Simulation summary

At the PBEsol level, MgIn$_{2}$ (C2/c) shows a lowest zone-centre optic mode frequency (negative when imaginary) of 25.33 1/cm.

According to PET-OMat-S (machine-learned potential), NaLiBe$_{2}$Sb$_{2}$ (P-3m1) (remark: without LO-TO splitting) has a maximum zone-center phonon frequency (no LO-TO splitting) of 454 1/cm.

According to r2SCAN, Y$_{2}$LuAlS$_{6}$ (R3) has an average volume per atom of 23 A^3/atom.

At the r2SCAN level, Sr$_{3}$In (P4/mmm) shows a phonon-limited basal-plane resistivity at 300 K of 37.28 micro-ohm cm, a ρ$_{ph}$(300 K) along c of 25.82 micro-ohm cm, an e-ph coupling constant of 0.356 and a mean free path of electrons at 300 K of 7.881 nm.

At the TASK level, SnCl$_{3}$Br (Pmn2$_{1}$) shows a calculated band gap of 4.1 eV.

At the r²SCAN+rVV10 level, Ag$_{2}$ZnSiTe$_{4}$ (I-4) shows a ΔH$_{f}$ of -0.2 eV per atom.

According to r2SCAN, In$_{2}$Al$_{3}$P$_{2}$As$_{3}$ (R3m) has a harmonic average of the effective mass of holes over crystal directions of 0.271 m₀.

According to r2SCAN, Zr$_{3}$ScAg$_{4}$Ga$_{4}$ (C2/m) has an average distance d$_{avg}$ from Sc to the 14 nearest atoms of 3.065 Å and an average distance d$_{avg}$ from Zr to the 14 nearest atoms of 3.046 Å.

According to r2SCAN, HfPt (Cmcm) (lattice parameters set to TiPt values) (remark: doubtful: it relaxed to a cell whose proportions differ from the given one's by over 8%) has a density of states within about 0.2 eV of the Fermi energy of 0.285 states/eV per atom, a mean carrier speed at the Fermi energy of 4.605 10⁵ m/s, a Drude ħω_p (rms average over x, y and z) of 3.553 eV and a ⟨ρλ⟩ (orientational average) of 26.30 10⁻¹⁶ Ω m².

According to r²SCAN+D3(BJ), Mg2SiO4 (Cmc21) (remark: doubtful: it includes the strain energy of another functional's geometry) has a ΔH$_{f}$ of -2.9 eV per atom. Experimentally, Mg2SiO4 (Pnma) has a formation enthalpy of -2176.9 kJ/mol, or -3.2232 eV/atom (single crystal, 298.15 K, HF solution calorimetry).

At the r²SCAN+rVV10 level, Ge$_{2}$As$_{2}$Te$_{5}$ (P-3m1) (-0.75% axial strain in the [11-20] direction) shows a lowest zone-centre optic mode frequency (negative when imaginary) of -75.27 1/cm.

At the HSE06 level, CaCu$_{2}$InS$_{4}$ (I-42m) shows a density of states within about 0.2 eV of the Fermi energy of 0.205 states/eV per atom, a polycrystalline shear modulus in the Voigt-Reuss-Hill approximation of 24.60 GPa, a Young's modulus E in the Hill approximation of 65.24 GPa, a c$_{11}$ of 131.4 GPa, a c$_{12}$ of 59.87 GPa and a c$_{13}$ of 33.13 GPa.

According to GAM, Sc$_{3}$Ir$_{2}$Sn$_{3}$ (P-62m) has an average volume per atom of 20 A^3/atom.

According to HSE06, PdNi$_{8}$ (I4/mmm) (remark: doubtful: the cell isn't fully relaxed) has an average volume per atom of 12 A^3/atom.

At the MACE-MPA-0 (machine-learned potential) level, PdNiSi$_{2}$ (Cm) shows an incompressibility of 146 GPa.

At the LDA+SOC level, Hf$_{2}$AlB$_{6}$ (P6/mmm) shows a ΔH$_{f}$ of -0.7 eV per atom.

According to HSE06, Ni$_{2}$PtCo (P4/mmm) (remark: doubtful: the cell isn't fully relaxed) has a c$_{13}$ of 119.2 GPa, a c$_{33}$ of 245.5 GPa, a c$_{44}$ of 104.4 GPa, a largest local spin magnetic moment μ$_{spin}$ of 2.513 Bohr magnetons, a ν$_{H}$ of 0.300 and a longitudinal sound velocity v$_{l}$ (polycrystalline) of 4.821 km/s.

At the r²SCAN+D3(BJ) level, Hf$_{3}$TeS$_{2}$H$_{3}$Br$_{3}$ (Cm) shows a harmonic average of the effective mass of holes over crystal directions of 0.785 m₀, a maximum zone-centre vibrational frequency of the computational cell of 1269 1/cm and a mixing energy relative to HfSHBr and HfTeHBr in the R3m structure of 2.442 meV per atom.

At the TASK level, TeO$_{3}$ (P6$_{3}$22) shows a calculated band gap of 1.4 eV. In the lab, TeO3 (R-3c) shows a band gap of 3.1 eV (reanalysis of a published diffuse reflectance spectrum).

According to PBEsol, PbCd$_{3}$SeS$_{3}$ (Cm) has a conduction-band effective mass of 0.50 m₀.

According to vdW-DF3-opt2, ordered GaAs$_{0.8}$Sb$_{0.2}$ (I-4m2) has a calculated band gap of 0.0 eV.

According to PBEsol, NbVF$_{6}$ (I4/mmm) ((001) biaxial strain, ε = +4.5%) has a magnetic moment of 0.0 μ_B/atom.

According to PBEsol, ordered Ga$_{0.2}$Al$_{0.8}$Sb (I-4) has an average volume per atom of 29 A^3/atom.

At the r2SCAN level, AlN (strained +2.25% in shear between [0001] and [1-100]) shows a lowest zone-centre optic mode frequency (negative when imaginary) of 249.6 1/cm, an average lattice thermal conductivity at 300 K of 332.2 W/m-K, a 300 K lattice thermal conductivity (LTC) transverse to the c axis of 345.8 W/m-K, a κ$_{ph}$ ∥ c at 300 K of 305.1 W/m-K and an average κ$_{L}$ at 300 K (isotopically pure) of 332.6 W/m-K. Experimentally, unstrained AlN (P63mc) has a thermal conductivity of 260 W/(m K) (substrate ceramic), a thermal conductivity of 170 W/(m K) (manufacturer's data) and a thermal conductivity of 180 W/(m K) (ceramic, sintered).